When hcp Zn in P6₃/mmc, No. 194 is calculated with r2SCAN+SOC, the volume is 14 A^3/atom. Measurements on it find a volume of 15.21 Å³/atom (diffraction).